{"formula": "Sr5Ga2", "sg": "C2/c", "xc": "r2SCAN", "magnetization M [μB per atom]": 0.0}
{"formula": "Li2HgBi", "sg": "F-43m", "case": "(111) surface plane", "xc": "r2SCAN+rVV10", "remark": "perhaps lowered by a distortion", "surface energy per unit area [J m-2]": 0.1}
{"formula": "Bi2SeS2", "sg": "Pnma", "case": "temperature: 600, bands: hse06, carriers: electrons, doping: 19", "xc": "strained cells' levels (r2SCAN, without spin-orbit coupling)", "conduction-band deformation potential [eV]": 1.8}
{"formula": "Ba3Ag3In", "sg": "Cmcm", "xc": "r2SCAN", "ΔHf [eV/atom]": -0.3}
{"formula": "Sr2SnO4", "sg": "P42/ncm", "xc": "HSE06", "calculated minimum vertical gap between the valence and conduction bands [eV]": 4.57, "observed": "Sr2SnO4 (Cmce): optical gap 4.6 eV (roughly, at an unstated temperature, by optical absorption)"}
{"formula": "PrCu2In", "sg": "Fm-3m", "xc": "r2SCAN", "remark": "4f moments left out", "magnetization M [μB per atom]": 0.0}
{"formula": "Mg2HfO4", "sg": "C2/m", "xc": "Boltzmann equation in r2SCAN", "ratio of coherence conductivity κc to total lattice thermal conductivity κL at 300 K (BTE with the r2SCAN functional) [%]": 2.25, "highest-to-lowest directional ratio of lattice thermal conductivity κl at 300 K obtained by solving the BTE with r2SCAN force constants": 1.93, "smallest principal value of the lattice thermal conductivity tensor at 300 K calculated with the r²SCAN functional [W/(m K)]": 9.00, "average phonon linewidth-to-frequency ratio at 300 K from the Boltzmann transport equation with r2SCAN [%]": 1.93, "average lattice thermal conductivity at 300 K from the Boltzmann transport equation with r2SCAN [W/(m K)]": 13.44}
{"formula": "AgCd2InSe4", "sg": "Pmn2_1", "xc": "HSE06", "calculated band gap [eV]": 1.3}
{"formula": "LuSnSbO6", "sg": "P312", "case": "temperature: 300, mass of: Sn, mass: 47.9", "xc": "Boltzmann equation in r2SCAN, with Sn's mass set to 47.9", "share of κ_lat due to interband phonon tunnelling at 300 K (r2SCAN, Boltzmann equation, mass substitution on one element) [%]": 1.00, "r2SCAN BTE 4ph share of heat-carrying phonon scattering at T = 300 K with mass substitution on one element [%]": 3.0, "Λ50 at 300 K (phonon BTE, r2SCAN, mass of one element changed) [nm]": 84.3, "κL along a at 300 K (BTE, r2SCAN, one element's mass modified) [W/(m K)]": 13.97, "r2SCAN lattice thermal conductivity κ_lat in the b direction at 300 K from the Boltzmann transport equation with one element's mass altered [W/(m K)]": 13.97, "lattice thermal conductivity along the c axis at 300 K (BTE, r2SCAN, one element's mass modified) [W/(m K)]": 11.53}
{"formula": "Cu2SnTe3", "sg": "Imm2", "xc": "r2SCAN+rVV10", "bulk modulus B0 [GPa]": 54}
{"formula": "CoRuF6", "sg": "R-3", "xc": "r2SCAN", "atomic volume [Å³/atom]": 12}
{"formula": "BeCdGe2As4", "sg": "I-4", "case": "temperature: 300, grain: 20, mass of: Be, mass: 72.6", "xc": "Boltzmann equation in r2SCAN, with Be's mass set to 72.6", "mean phonon thermal conductivity κph for 20 nm grains at 300 K from the Boltzmann transport equation with r2SCAN force constants and an altered mass for one atomic species [W/(m K)]": 2.68}
{"formula": "TiNb2C2", "sg": "R-3m", "xc": "a learned potential, at 300 K with vibrations, on a structure that the potential relaxed and DFT didn't", "V(300 K) from an ML potential including phonons [Å³/atom]": 12.45}
{"formula": "PtSnS", "sg": "Pca21", "xc": "r2SCAN", "atomic volume [Å³/atom]": 19}
{"formula": "CaYZn4", "sg": "Imm2", "case": "wavelength: 633, thickness: 10", "xc": "r2SCAN", "smallest eigenvalue of the plasma frequency tensor [eV]": 3.95, "second-highest principal plasma energy divided by the highest": 0.85, "reflectivity R(λ = 633 nm) [%]": 71, "localized surface plasmon resonance quality factor −ε1/ε2 at 633 nm": 0.94, "lightness in CIE L*a*b* colour space": 83, "a*": 5}
{"formula": "Li2HgGeO4", "sg": "I-42m", "xc": "r2SCAN", "hydrostatic charge constant (dh) [pC/N]": 0.0, "largest shear piezoelectric strain constant [pC/N]": 14.4, "k²_max (thickness-shear mode) [%]": 10.5}
{"formula": "ZrRu6P4", "sg": "P-6m2", "xc": "r2SCAN, from the Fermi surface", "direction-averaged plasma frequency [eV]": 2.87}
{"formula": "HfTiSb", "sg": "I4/mmm", "xc": "r2SCAN", "shear modulus [GPa]": 44, "modulus of elasticity in tension [GPa]": 119}
{"formula": "Sr3AlO4F", "sg": "I4/mcm", "xc": "the Bethe-Salpeter equation for an X-ray absorption spectrum (on r2SCAN's bands)", "BSE absorption cross-section at the first F K-edge peak [Mb]": 2.25}
{"formula": "ZrNb4C4", "sg": "I4/m", "xc": "r2SCAN", "r2SCAN square-wire resistivity ρ (w = 8 nm, T = 300 K, any SOC correction included) [μΩ·cm]": 32.0, "electron transport relaxation time τtr at 300 K (Drude model, r2SCAN, incl. any SOC correction) [fs]": 6.7, "Ziman resistivity ρe-ph at T = 77 K (r²SCAN plus SOC correction, if any) [μΩ·cm]": 3.99, "r2SCAN plasma energy including any spin-orbit correction [eV]": 4.34, "phonon-limited TCR at 300 K (r2SCAN, including any SOC correction) [% per K]": 0.434, "ratio of the resistivity along the least conductive direction to that along the most conductive": 2.09}
{"formula": "Mg3Hg2Se5", "sg": "I-4m2", "xc": "r2SCANh", "ΔHf [eV/atom]": -1.0}
{"formula": "Nb2Te", "sg": "P4/nmm", "xc": "PBEsol", "logarithmic average phonon frequency ω_log with spin-orbit coupling [meV]": 14.9, "clean-limit London penetration depth with spin-orbit coupling [nm]": 116, "intrinsic coherence length ξ0 (SOC included) [nm]": 13, "superconducting gap variation over the Fermi surface with SOC [%]": 34, "λep⟨(ħω)²⟩ including spin–orbit effects [meV²]": 315}
{"formula": "Y4CuTe3", "sg": "Cmmm", "xc": "Boltzmann equation in the hybrid HSE06", "remark": "without scattering by electrons; metallic, and in good metals electrons carry most of the heat; the lattice part leaves out scattering by electrons, so may be too high", "ratio of maximum to minimum directional lattice thermal conductivity at 300 K from the Boltzmann transport equation with HSE06": 1.29, "κL along the lowest-κL direction (HSE06, 300 K) [W/(m K)]": 6.43, "orientationally averaged κph at T = 300 K from the BTE with HSE06 force constants [W/(m K)]": 7.44}
{"formula": "As4Te3Se3", "sg": "R3m", "case": "(10-14) surface plane", "xc": "r2SCAN+D4", "surface energy per unit area [J m-2]": 0.3}